DFT results

1. Y2TaNbO8 in P-4m2, 2:2 superlattice: HSE06@PBE computed Eg 3.90 eV
2. indium(II) sulfide, 2D sheet, bilayer, 180° twist, S above a hollow site: RPBE computed min. direct gap 1.456 eV
3. Zr2TaTiSi4 in Pm, 1:1 superlattice: PBEsol mean atomic volume 16.1 A^3/atom
4. bcc molybdenum: r2SCAN mean atomic volume 15.7 A^3/atom; vs measured: volume = 15.58 Å³/atom (diffraction)
5. B1 barium monoselenide: PBE computed Eg 1.96 eV; vs measured: band gap = 3.42 eV (NaCl type, single crystal, 2 K, indirect, X conduction band to Γ valence band)
6. HfZrW2C2 in P3m1, 1:1 superlattice: PBEsol crystallographic density Dx 13.12 g/cm^3, average nearest-neighbor distance ⟨dNN⟩ 2.176 Å, lattice constant a 3.105 Å, cell length c 10.03 Å, average distance from Hf to its 3 nearest neighbors 2.238 Å, average distance from Zr to its 3 nearest neighbors 2.264 Å
7. InGaS2, 2D sheet: r2SCAN+D3(BJ) (remark: doubtful) conduction band minimum below the vacuum level 4.44 eV
8. In2GaAlP4 in Pmm2: SevenNet-0 (machine-learned potential) mean atomic volume 23.5 A^3/atom
9. Ti4Si3Ge in Pmmm: PBEsol density of states N(E) averaged over approximately EF ± 0.4 eV 0.619 states/eV per atom
10. ZrC in P63mc: PBEsol density of states N(E) averaged over approximately EF ± 0.4 eV 0.103 states/eV per atom
11. PtPdGe2 in Pmn2_1: LDA formation energy -0.53 eV atom⁻¹
12. defect chalcopyrite CdGa2S4 in I-4: PBE formation energy -0.68 eV atom⁻¹
13. Ga2TeSe, sheet, two layers, turned 180°, Se over a hollow: LDA (remark: doubtful) VBM depth below vacuum 5.02 eV
14. Hf4CN in I-4m2: LDA formation energy -1.11 eV atom⁻¹
15. Sc2AlN3 in I4/mmm: PBEsol formation energy -1.74 eV atom⁻¹
16. Heusler Ni2MnIn: LDA computed Eg 0.00 eV
17. InGaB2P2Sb2 in P3m1, 3:3 superlattice: PET-MAD-S 1.6 (machine-learned potential) formation energy -0.03 eV atom⁻¹
18. TiNbCo2Pt2Al2 in Pmmm, 1 + 1 superlattice: SCAN (remark: doubtful: it includes the strain energy of another functional's geometry) formation energy -0.68 eV atom⁻¹
19. Ta2SnSiC4 in P3m1, 3:3 superlattice: PET-MAD-S 1.6 (machine-learned potential) formation energy 0.19 eV atom⁻¹
20. CuAu-ordered GaInSb2: PBE mean atomic volume 33.2 A^3/atom
21. cubic perovskite potassium tin triiodide: HSE06@PBE computed Eg 0.88 eV
22. HfSTe, 2D sheet, bilayer, one layer rotated by 180°, S directly above Hf: PBE+D3(BJ) lattice constant a 3.669 Å, average nearest-neighbor distance ⟨dNN⟩ 2.665 Å, separation of the outermost nuclei along the surface normal 9.909 Å, distance between the centres of the two layers 6.504 Å
23. Sb3AlAs2P2 in Pmm2, 1:1 superlattice: MACE-MPA-0 (machine-learned potential) formation energy 0.00 eV atom⁻¹
24. GaCBr, 2D sheet, bilayer, one layer rotated by 180°, Br directly above Ga: PBE+D3(BJ) bilayer E_bind per unit area 0.287 J/m²
25. Cs2SnGeBr6 in P4/mmm, 2:2 superlattice: r2SCAN (remark: doubtful: differences from other cells or methods may come from unequal k-meshes, smearings or other settings) formation energy -1.38 eV atom⁻¹
26. Si6GeCSn4 in Pmn2_1, 2:2 superlattice: PBEsol average distance from C to its 4 nearest neighbors 2.064 Å
27. VCr in P4/nmm, 2 + 2 superlattice: LDA density of states N(E) averaged over approximately EF ± 0.4 eV 0.800 states/eV per atom
28. PdPtTe2Se2 in P3m1, 2:2 superlattice: SevenNet-l3i5 (machine-learned potential) (remark: doubtful: it relaxed to a cell whose proportions differ from the given one's by over 8%) formation energy -0.35 eV atom⁻¹
29. CdZnO2 in P-4m2: SevenNet-l3i5 (machine-learned potential) mean atomic volume 14.6 A^3/atom
30. TiMo2RuN2 in Imm2: PET-OMAD-S (machine-learned potential) mean atomic volume 11.5 A^3/atom
31. platinum disulphide, 2D sheet, parallel-stacked bilayer with S directly above non-interfacial S: PBE conduction band minimum below the vacuum level 4.72 eV
32. Fe2Co2NiPt in P4mm, 2:2 superlattice: PBEsol crystallographic density Dx 11.53 g/cm^3, average nearest-neighbor distance ⟨dNN⟩ 2.483 Å, lattice constant a 2.577 Å, cell length c 20.98 Å, average distance from Ni to its 12 nearest neighbors 2.502 Å, average distance from Pt to its 12 nearest neighbors 2.619 Å